B33 ZrNi (Cmcm): theory against experiment

Melting point. Experiment gives 1533 K (quoted from the Ni-Zr phase diagram) and 1513 K (solidus and liquidus determinations). Calculations give 1499 K with GGA-PBEsol and 1529 K with r²SCAN.

Volume. Measurements give 16.65 Å³/atom (diffraction). Calculations give 16.84 Å³/atom with MACE-MPA-0 (machine-learned potential), 16.54 Å³/atom with r²SCAN, 16.15 Å³/atom with GGA-PBEsol, 16.97 Å³/atom with B3LYP, 17.07 Å³/atom with rVV10, 16.44 Å³/atom with HSE, 17.35 Å³/atom with LAK, 16.43 Å³/atom with PBE0, 15.68 Å³/atom with HSE06+D3, 16.8 Å³/atom with GGA-PBE, 16.68 Å³/atom with optB88-vdW, 16.36 Å³/atom with MS2, 16.44 Å³/atom with r²SCANh and 15.64 Å³/atom with LDA.

Debye temperature. Measurements give 270 K (CrB type). Calculations give 294 K with r²SCAN+D3, 284 K with revPBE, 287 K with AM05, 289 K with HSE06+D3, 285.2 K with GGA-PBEsol, 287 K with GGA-PBE, 275 K with vdW-DF2, 293 K with r²SCAN, 293 K with HSE, 281 K with BLYP, 282 K with RPBE, 301 K with r²SCANh, 291 K with LDA and 293 K with r²SCAN+D4.